Simulation summary

- Ga3InSb4 [Pmm2]: LDA volume 29.2 Å³ per atom
- In3CuSb2Te2 [P-4m2], -2% uniaxial deformation along [100]: PBEsol volume 31.9 Å³ per atom
- CuAu2SbS4 [I-42m]: r²SCAN+SOC volume 22.0 Å³ per atom
- Mg3TlN [Pm-3m]: r2SCAN volume 16.5 Å³ per atom
- TiY3N4 [Cmmm]: WC volume 12.9 Å³ per atom
- NiCuSb2 [P-3m1]: vdW-DF3-opt2 volume 18.3 Å³ per atom [experiment: volume = 18.26 Å³/atom (diffraction)]
- VTiTa4N6 [P-6]: HSE06 volume 10.7 Å³ per atom
- BiRhNb [F-43m]: r2SCAN volume 20.9 Å³ per atom
- BaSi6N8O [Imm2]: r2SCAN volume 11.9 Å³ per atom
- BiCuSr [P63/mmc]: r2SCAN volume 27.7 Å³ per atom
- AgIrTi4 [P4/mmm]: HSE06 volume 16.3 Å³ per atom
- Sc3ZnAl2 [P4/mmm]: SCAN+rVV10 volume 18.7 Å³ per atom
- ZrTlS2Cl [P21/m]: BEEF-vdW volume 28.1 Å³ per atom
- InHg2AgSe2S2 [Cm]: PET-MAD-S 1.6 (machine-learned potential) volume 27.1 Å³ per atom
- strontium metagermanate (SrGeO3) [Pm-3m], at 10 GPa: vdW-DF-cx volume 10.8 Å³ per atom [experiment: SrGeO3 (C2/c) at ambient pressure: volume = 15.91 Å³/atom (293 K, diffraction)]
- cubic perovskite caesium magnesium chloride: PBEsol volume 25.4 Å³ per atom